Q: What does DFT-r2SCAN give for Zn_Ge (next to 2 Ge and 8 Hf) in Hf4MoGe3 in C2/c, no. 15 (1 out of 12)?
A: The D(E) averaged from about 0.4 eV below to about 0.4 eV above EF is 0.542 states/eV per atom.

Q: What does BLYP give for Bi_Nb in diniobium carbide in P-3m1, no. 164 (1 out of 18)?
A: The D(E) averaged from about 0.4 eV below to about 0.4 eV above EF is 0.457 states/eV per atom.

Task: estimate the DFT-HSE06 result for Pb substituting for Al in La2PtAl3 in R-3m (1 in 12).
Answer: D(E) averaged from about 0.4 eV below to about 0.4 eV above EF 0.474 states/eV per atom

Q: What does DFT-HSE06 give for a neutral Sr vacancy (12-fold site) in Sr4Nb3O10 in I4/mmm (34-atom cell)?
A: The D(E) averaged from about 0.4 eV below to about 0.4 eV above EF is 0.177 states/eV per atom.

Task: estimate the DFT-HSE06 result for neutral H_i in LaRh2ZnSi in P4/nmm, no. 129 (30-atom supercell).
Answer: D(E) averaged from about 0.4 eV below to about 0.4 eV above EF 0.324 states/eV per atom

Q: What does rev-vdW-DF2 give for Hf3Ge2 in P4/mbm, no. 127?
A: The D(E) averaged from about 0.4 eV below to about 0.4 eV above EF is 0.641 states/eV per atom.

Q: What does vdW-DF2 give for Zr4Ti2NbBi in Amm2, no. 38?
A: The D(E) averaged from about 0.4 eV below to about 0.4 eV above EF is 1.276 states/eV per atom and the excess enthalpy over a mechanical mixture of Amm2 Ti6NbBi and Amm2 Zr6NbBi is 6.184 meV atom⁻¹.

Task: estimate the DFT-PBEsol result for a neutral Hf vacancy in Mg3Hf3Zr in P63/m (28-atom cell).
Answer: D(E) averaged from about 0.4 eV below to about 0.4 eV above EF 0.886 states/eV per atom

Task: estimate the r2SCAN+SOC result for Cd substituting for Al in Sr2CaPt7Al2 in R-3m (25% Cd).
Answer: D(E) averaged from about 0.4 eV below to about 0.4 eV above EF 0.430 states/eV per atom

Q: What does rev-vdW-DF2 give for neutral Vac_S (site 2 of 2) in Y4SiSeS2 in P2/m, no. 10 (32-atom supercell)?
A: The D(E) averaged from about 0.4 eV below to about 0.4 eV above EF is 0.351 states/eV per atom.

Q: What does DFT-PBEsol give for Sr2CaCu2 in P4/mbm?
A: The D(E) averaged from about 0.4 eV below to about 0.4 eV above EF is 0.631 states/eV per atom.

Q: What does DFT-r2SCAN give for Pd_Pt in PtIn6 in P4/mmm, no. 123 (1 out of 4)?
A: The D(E) averaged from about 0.4 eV below to about 0.4 eV above EF is 0.445 states/eV per atom.

Task: estimate the DFT-PBEsol result for neutral Vac_Rh in ZrRhAl5 in P4/mmm, no. 123 (28-atom supercell).
Answer: D(E) averaged from about 0.4 eV below to about 0.4 eV above EF 0.348 states/eV per atom

Task: estimate the DFT-r2SCAN result for Zr2Ni2Sn in P42/mnm, no. 136.
Answer: D(E) averaged from about 0.4 eV below to about 0.4 eV above EF 0.518 states/eV per atom

Q: What does vdW-DF give for As_Si in Zr3SiC in Cmcm, no. 63 (with 25% arsenic)?
A: The D(E) averaged from about 0.4 eV below to about 0.4 eV above EF is 0.587 states/eV per atom.

Q: What does DFT-HSE06 give for GeBiGaTe4 in C2/m, no. 12?
A: The D(E) averaged from about 0.4 eV below to about 0.4 eV above EF is 0.232 states/eV per atom.

Task: estimate the DFT (LDA) result for neutral Vac_I (site 1 of 3) in CuI3 in P-1, no. 2 (32-atom supercell).
Answer: D(E) averaged from about 0.4 eV below to about 0.4 eV above EF 0.644 states/eV per atom

Task: estimate the DFT-r2SCAN result for neutral P_i in BaYPt2P2 in P-3m1, no. 164 (24-atom supercell).
Answer: D(E) averaged from about 0.4 eV below to about 0.4 eV above EF 0.346 states/eV per atom

Q: What does v2-sregTM give for ScPt2Zn in P4/mmm, no. 123?
A: The D(E) averaged from about 0.4 eV below to about 0.4 eV above EF is 0.271 states/eV per atom.

Task: estimate the DFT-HSE06 result for a neutral Ag vacancy (site 1 of 3) in Ba6Ag5Ga in C2/m (24-atom cell).
Answer: D(E) averaged from about 0.4 eV below to about 0.4 eV above EF 0.710 states/eV per atom

Q: What does r2SCAN+SOC give for Si_C (site 3 of 3) in TaNbW2C3 in R3m, no. 160 (1 out of 12)?
A: The D(E) averaged from about 0.4 eV below to about 0.4 eV above EF is 0.424 states/eV per atom.

Q: What does HSE12s give for F substituting for O (next to 2 Ti) in Sr3ScTi2O9 in P-3m1 (1 in 18)?
A: The D(E) averaged from about 0.4 eV below to about 0.4 eV above EF is 0.228 states/eV per atom.

Q: What does AM05 give for MgLa2CBi in P4/mmm, no. 123 (remark: doubtful)?
A: The D(E) averaged from about 0.4 eV below to about 0.4 eV above EF is 0.508 states/eV per atom.

Q: What does DFT-HSE06 give for Cd_Sb in Nb5Ge2Sb in Fmmm, no. 69 (1 out of 4)?
A: The D(E) averaged from about 0.4 eV below to about 0.4 eV above EF is 0.381 states/eV per atom.

Experimentally, V5S8 (C2/m) has an ordered moment of 1.5 μB (for V, neutron diffraction).
Task: estimate the DFT-PBEsol result for pentavanadium octasulfide in C2/m, no. 12.
Answer: D(E) averaged from about 0.4 eV below to about 0.4 eV above EF 0.662 states/eV per atom, spin polarisation of the electronic states near the Fermi level 18.44 % and largest local spin magnetic moment μ_spin 1.361 Bohr magnetons

Task: estimate the DFT (LDA) result for Au5Ag5Sn2 in C2/m, no. 12.
Answer: D(E) averaged from about 0.4 eV below to about 0.4 eV above EF 0.292 states/eV per atom

Q: What does DFT-HSE06 give for a vanadium substitutional on Zr in ZrIrGa5 in P4/mmm, no. 123 (1 out of 4)?
A: The D(E) averaged from about 0.4 eV below to about 0.4 eV above EF is 0.298 states/eV per atom, the spin polarisation of the electronic states near the Fermi level is 2.51 %, the total magnetization of the cell is 2.731 Bohr magnetons and the largest local spin magnetic moment μ_spin is 2.536 Bohr magnetons.

Q: What does mBEEF give for Ag substituting for Au in YAuSi in P31m (1 in 9)?
A: The D(E) averaged from about 0.4 eV below to about 0.4 eV above EF is 0.184 states/eV per atom.

Q: What does DFT-PBEsol give for In_Zn in W2Rh9Zn in P4/mmm, no. 123 (1 out of 4)?
A: The D(E) averaged from about 0.4 eV below to about 0.4 eV above EF is 0.744 states/eV per atom.

Task: estimate the r2SCAN+SOC result for As_P (site 2 of 2) in zirconium monophosphide in R3m, no. 160 (1 out of 14).
Answer: D(E) averaged from about 0.4 eV below to about 0.4 eV above EF 0.278 states/eV per atom

Q: What does DFT-HSE06 give for BaSrGe2 in Pmc21?
A: The D(E) averaged from about 0.4 eV below to about 0.4 eV above EF is 0.285 states/eV per atom.

Task: estimate the DFT-HSE06 result for Zr5TaRu8Ga2 in P2/m, no. 10.
Answer: D(E) averaged from about 0.4 eV below to about 0.4 eV above EF 0.224 states/eV per atom